Computed values

CSi3 (P3m1) was studied in DFT (PBEsol), where its bulk modulus equals 108 GPa.
Within PBE+D3(BJ), SiC (P3m1) is found to have a volume of 10 Å³/atom. Measurements on SiC (R3m) find a volume of 10.33 Å³/atom (diffraction).
Within AM05, HfWN2 (P-6) is found to have a density of states within about 0.4 eV of the Fermi level of 0.157 states/eV per atom.
Within DFT (PBE), ordered Hf0.5Zr0.5O2 (I41/a) (uniaxial strain ∥ [001]: +1.6%, transverse dimensions constant) is found to have a mean distance to the nearest neighbour of 2.070 Å, a shortest distance from O to its first shell of neighbours of 2.070 Å and a longest distance from O to its first shell of neighbours of 2.072 Å.
Ga2SeS (P3m1) (P3m1 order with 0% unlike pairs) was studied in optB88-vdW (remark: doubtful: it includes the strain energy of another functional's geometry), where its energy relative to the P-6m2 order with 33% unlike pairs equals -0.216 meV/atom.
cobalt pentlandite (Co9S8) ((001) biaxial strain, ε = +0.75%) was studied in DFT (PBE), where its density of states within about 0.4 eV of the Fermi level equals 0.467 states/eV per atom, its energy relative to the unstrained cell equals 1.057 meV/atom and its mean in-plane stress, positive in tension equals 1.761 GPa.
Within PET-OMAD-S+D3(BJ) (machine-learned potential), Li8SiO6 (P63cm) (+1.5% shear strain between [11-20] and [1-100]) is found to have an energy relative to the unstrained cell of 0.347 meV/atom and a shear stress of 0.866 GPa.
Within DFT (PBE), Rb3Fe4Ge16 (I4/mmm) is found to have a formation energy of 0.1 eV/atom.